Simulation summary

Formula; Symmetry; System; Functional; Remark; Result; observed
Nb4HfC2N3; #160; at 8 gigapascals; TPSS; -; calculated VBM–CBM gap 0.00 eV; -
beryllium oxide BeO; #216; -; Tersoff (force field); -; relative energy vs. the wurtzite polymorph 0.00 meV atom⁻¹; -
titanium tantalum carbide TiTaC2; #166; -; revPBE; -; "density of states within about 0.2 eV of the Fermi energy 0.298 states/eV per atom; average electron speed at the Fermi level 6.711 10⁵ m/s"; -
intermetallic Co2FeAl; #63; -; EAM (force field); -; cell volume per atom 12.2 Å^3/atom; -
YSc2GaN4; Cm; -; PET-MAD-S 1.6 (machine-learned potential); without LO-TO splitting; highest Γ-point phonon frequency 674 1/cm; -
TaOS; Pmn21; -; PBE; doubtful: it includes the strain energy of another functional's geometry; E_form -1.59 eV/atom; -
MgZnO2; Cm; +1.5% uniaxial strain along [100]; rigid-ion Morse (force field); -; "energy difference ΔE with respect to the unstrained lattice 0.722 meV atom⁻¹; uniaxial stress (+ tensile, − compressive) 1.302 GPa"; -
BiSbSTe2; #6; -; PBEsol; -; "a 7.255 Å; lattice parameter b 4.199 Å; unit-cell edge length c 10.36 Å; crystal density 6.724 g/cm3; average nearest-neighbour interatomic distance 2.828 Å; conventional unit cell angle β 104.7 °"; -
B2 RbI; -; at 1 gigapascals; PBEsol; -; B_0 19 GPa; RbI (Pm-3m): bulk modulus 13.7 GPa (extrapolated to zero pressure, where this structure is unstable, at 300 K, by x-ray diffraction under compression, on a polycrystal)
SnGe2SiO8; #12; under biaxial strain of +1.5% in the (001) plane; LDA; -; conduction-band effective mass 0.27 m_0; -
perovskite NiKF3; -; under biaxial strain of -0.75% in the (001) plane; r2SCAN; "not the ground state; without LO-TO splitting"; highest Γ-point phonon frequency 466 1/cm; unstrained NiKF3 (cubic perovskite, Pm-3m): highest zone-centre phonon 458 cm⁻¹ (highest of three infrared-active f1u modes, infrared absorption)
calcium lead sulfide CaPbS2; #123; -; PBE; -; E_form -1.33 eV/atom; -
AlGa3N3As; #156; -; PET-MAD-S 1.6 (machine-learned potential); -; cell volume per atom 13.6 Å^3/atom; -
manganese nickel zinc telluride MnNiZn2Te4; #25; -; PBE; doubtful; "a 4.317 Å; lattice parameter b 8.586 Å; unit-cell edge length c 6.105 Å; crystal density 5.538 g/cm3; average nearest-neighbour interatomic distance 2.599 Å; shortest bond length from Zn to its first coordination sphere 2.661 Å"; -
SnTiSi2O8; #143; P3 atomic arrangement with 50% mixed pairs; HSE06; doubtful: it includes the strain energy of another functional's geometry; relative energy vs. the P3 ordering with 25% heteroatomic pairs -9.980 meV atom⁻¹; -
intermetallic RuNiAl2; #123; -; LAK; -; "density of states within about 0.2 eV of the Fermi energy 0.327 states/eV per atom; average electron speed at the Fermi level 5.572 10⁵ m/s"; -
AlBNAs; P3m1; -; rVV10; -; E_form 0.01 eV/atom; -
tungsten molybdenum carbide WMo5C6; #38; under uniaxial strain of -0.5% in the [001] direction; PBEsol; -; "a 5.625 Å; lattice parameter b 2.903 Å; unit-cell edge length c 14.95 Å; crystal density 10.01 g/cm3; average nearest-neighbour interatomic distance 2.179 Å; shortest bond length from Mo to its first coordination sphere 2.178 Å"; -
Ti2S3Te; #156; under biaxial strain of -2% in the (0001) plane; LDA; -; density of states within about 0.2 eV of the Fermi energy 0.725 states/eV per atom; -
AlBP2; #156; -; PBE+D3; -; calculated min. direct gap 1.247 eV; -
Cs2HgTe; Fm-3m; -; PET-OMAD-S+D3(BJ) (machine-learned potential); -; "shear modulus (VRH average) 7.84 GPa; E_VRH 20.52 GPa; elastic stiffness c11 21.38 GPa; elastic stiffness c12 16.03 GPa; elastic stiffness c44 15.51 GPa; Poisson's ratio from the Hill-averaged bulk and shear moduli 0.308"; -
ruthenium platinum vanadium silicide Ru3PtVSi5; #99; -; MACE-MPA-0 (machine-learned potential); without LO-TO splitting; highest Γ-point phonon frequency 397 1/cm; -
manganese iron gallium carbide Mn3Fe3Ga2C2; #115; -; PBE; doubtful; total magnetic moment per atom 0.86 μB per atom; -
SeS2; #5; under biaxial strain of +2% in the (010) plane; PBE+D3(BJ); -; ε_s 9.8; -
trigonal Te; P3121; -; LDA; -; softest optical mode frequency at q = 0 (negative if unstable) 78.22 1/cm; -
Al3As2Sb; #156; -; PBE; -; softest optical mode frequency at q = 0 (negative if unstable) 53.31 1/cm; -
barium titanium oxide Ba2TiO4; #139; -; PW91; -; calculated VBM–CBM gap 1.78 eV; -
Ga2InSc2Lu2N7; #44; -; PET-OMAD-S (machine-learned potential); -; softest optical mode frequency at q = 0 (negative if unstable) -75.13 1/cm; -
Cs2LiSbI6; Fm-3m; +0.75% biaxial strain in the (001) plane; SevenNet-0 (machine-learned potential); without LO-TO splitting; highest Γ-point phonon frequency 164 1/cm; -
PbCdSSe; #160; -; PBE; -; "crystal density 7.090 g/cm3; average nearest-neighbour interatomic distance 2.869 Å; a 4.148 Å; unit-cell edge length c 20.31 Å; average distance from the Cd site to its 6 nearest neighbors 2.839 Å"; -
Cu2S; Pn-3m; -; PBE; doubtful; B_0 67 GPa; -
NiSi; Pmmn; -; RPBE; -; "density of states within about 0.2 eV of the Fermi energy 0.269 states/eV per atom; average electron speed at the Fermi level 5.747 10⁵ m/s"; -